First-principles data

Ba4Zr2SnPbO12 in I4/mmm
functional: MACE-MPA-0 (machine-learned potential)
aggregate shear-wave velocity V_S: 3.314 km s⁻¹
elastic Debye temperature θ_D: 440.2 K

Cs4HfZrBr12 in R-3m
functional: PET-OMat-S+D3(BJ) (machine-learned potential)
elastic stiffness c44: 5.24 GPa
highest zone-center phonon frequency of the computed cell: 239.5 cm-1
ν (Hill average): 0.314
longitudinal sound velocity v_l (polycrystalline): 2.183 km s⁻¹
aggregate shear-wave velocity V_S: 1.137 km s⁻¹
elastic Debye temperature θ_D: 114.9 K

GaAl5P4Sb2 in P1
functional: PBEsol+D3
calculated maximum gap around the Fermi energy: 0.292 eV
calculated gap between the highest occupied and lowest unoccupied levels: 0.292 eV

Cd4Zn4Se3Te5 in Pm, Ga_Cd (site 4 of 4), 25% Ga doping
functional: MS2
calculated gap between the highest occupied and lowest unoccupied levels: 0.000 eV

Mg3Zn5O8 in Amm2, Ni_Zn (site 1 of 3), 20% Ni doping
functional: mBJ
total magnetization of the cell: 2 μB
max. atomic spin moment m_s: 1.805 μB

Ga2AlAsSb2 in Imm2, (100) facet, 4.3 Å thick
functional: r²SCAN
calculated minimum direct energy gap: 1.074 eV

zinc silicon nitride in R3m, (11-20) facet, 9.2 Å thick
functional: AM05
remark: doubtful: it includes the strain energy of another functional's geometry
surface energy: 1.06 J m-2

willemite-II silicon nitride, C_N, 12.5% C doping
functional: HSE
calculated gap between the highest occupied and lowest unoccupied levels: 0.000 eV

HfZrP2ICl, isolated sheet
functional: GGA-PBE
valence band maximum below the vacuum level: 5.56 eV

SrPbZrNbO6 in P2/m
functional: GGA-PBE
DOS within ~0.4 eV of E_F: 0.281 states/eV per atom

Zn4SSeTe2 in P-42m, neutral S interstitial, 32-atom cell, from the pure elements
functional: LDA
remark: doubtful: it includes the strain energy of another functional's geometry
ΔE_f: 0.26 eV

GST124, neutral V_Sb (site 1 of 2) in a sheet, calculated in a cell of 28 atoms
functional: r²SCAN
remark: doubtful
work function: 5.09 eV

MgZnO2 in P4/mmm, (110) facet, 4.3 Å thick
functional: HSE
calculated energy band gap: 2.71 eV
expt.: Mg0.5Zn0.5O (alloy): band gap 4.5 eV (film, metastable solid solution)

TiMoN in I41md, (110) facet, 4.4 Å thick
functional: r2SCAN+D3(BJ)
surface energy: 3.34 J m-2

KNaPbPN in Pmm2
functional: GGA-PBEsol
remark: doubtful: it includes the strain energy of another functional's geometry
mixing energy relative to KNaPbN2 and KNaPbP2 in the P-4m2 structure: 40.94 meV per atom

chalcopyrite copper aluminum disulfide, (110) facet, 3.8 Å thick
functional: GGA-PBEsol
calculated energy band gap: 2.86 eV
expt.: bulk CuAlS2 (chalcopyrite, I-42d): band gap 3.5 eV

FeBiSbTe4 in R3m
functional: optB88-vdW
net spin moment: 0.56 μ_B/atom

barium tetrafluorostannate in P4/nmm, In_Sn, substituted fraction x = 1/4
functional: rev-vdW-DF2
calculated maximum gap around the Fermi energy: 1.860 eV
calculated gap between the highest occupied and lowest unoccupied levels: 0.521 eV

TaNbMo2Ir4Si4 in Pm
functional: SevenNet-l3i5 (machine-learned potential)
aggregate shear-wave velocity V_S: 2.198 km s⁻¹
elastic Debye temperature θ_D: 301.0 K

TiBrCl in P4/nmm, (100) facet, 4.6 Å thick
functional: GGA-PBE
surface energy: 0.13 J m-2

Mg3CuO4 in Pm-3m, neutral V_Cu, calculated in a cell of 32 atoms
functional: LDA
DOS within ~0.4 eV of E_F: 0.154 states/eV per atom

MnFe2Ni3 in P2/m, (001) surface, 12.2 Å film
functional: WC
DOS within ~0.2 eV of E_F: 1.082 states/eV per atom
spin polarisation in the vicinity of the Fermi level: -7.51 %
max. atomic spin moment m_s: 2.817 μB

spinel zinc indate, neutral V_In, calculated in a cell of 28 atoms
functional: GGA-PBEsol
total magnetization of the cell: 3 μB
max. atomic spin moment m_s: 0.377 μB

wurtzite zinc telluride
functional: PBE+D3(BJ)
remark: doubtful: it includes the strain energy of another functional's geometry
formation energy per atom: -0.37 eV per atom
expt.: ZnTe (F-43m): formation enthalpy -119.2 kJ/mol (experimental value from handbooks)